DFT results

Calculations on Ti2SeS (space group P-3m1) with DFT (r2SCAN) yield a heat of formation of -1.41 eV per atom.
Calculations on NiGe (space group F4̄3m) with BEEF-vdW yield a heat of formation of 0.26 eV per atom.
Calculations on Al₄Ga₂N₃As₃ (space group Cm) with hybrid DFT (HSE06) (remark: doubtful: it includes the strain energy of another functional's geometry) yield a heat of formation of -0.51 eV per atom.
With DFT-PBEsol, we obtain for Sn₆Ge₅Si (space group P3m1) a heat of formation of 0.11 eV per atom.
Calculations on Zn₄Mg₃Se₇ (space group R3m) with r2SCAN+SOC (remark: doubtful: it includes the strain energy of another functional's geometry) yield a heat of formation of -1.10 eV per atom.
Calculations on LiGaSTe (space group P3m1) with HSE06+D3(BJ) (remark: doubtful: it includes the strain energy of another functional's geometry) yield a heat of formation of -0.47 eV per atom.
With RPA@PBEsol, we obtain for PtFe (space group Pm3̄m) (remark: not the ground state; doubtful: it includes the strain energy of another functional's geometry) a heat of formation of -0.18 eV per atom. In experiments on PtFe (P4/mmm), the formation enthalpy is -46 kJ/mol (high-temperature direct synthesis calorimetry).
With DFT (r2SCAN), we obtain for Cd₂NF (space group I4₁/amd) a heat of formation of -0.68 eV per atom.
With optB86b-vdW, we obtain for Ti₄Sr₃BaO₁₂ (space group Amm2) (remark: doubtful: it includes the strain energy of another functional's geometry) a heat of formation of -3.43 eV per atom.
With hybrid DFT (HSE06), we obtain for Pt4Cu3 (space group R3) (remark: doubtful: it includes the strain energy of another functional's geometry) a heat of formation of -0.18 eV per atom.
With PET-OMat-S (machine-learned potential), we obtain for Zn₄HgCd₃Te₈ (space group R3m) a heat of formation of -0.41 eV per atom.
Calculations on Zn₄HgS₄Te (space group Imm2) with DFT (LDA) (remark: doubtful: it includes the strain energy of another functional's geometry) yield a heat of formation of -0.63 eV per atom.
Calculations on C₄₂H₂₄N₁₆O₂ (space group P1̄) with r2SCAN+D3(BJ) yield a heat of formation of 0.06 eV per atom.
With DFT-PBEsol, we obtain for AgPd₂RhMg₄ (space group R3̄m) a heat of formation of -0.51 eV per atom.
With MACE-MPA-0+D3(BJ) (machine-learned potential), we obtain for MnCd₃S₃Se (space group Amm2) a heat of formation of -0.64 eV per atom.
Calculations on In2AlP2As (space group Cm) with PET-MAD-S 1.6 (machine-learned potential) yield a heat of formation of -0.47 eV per atom.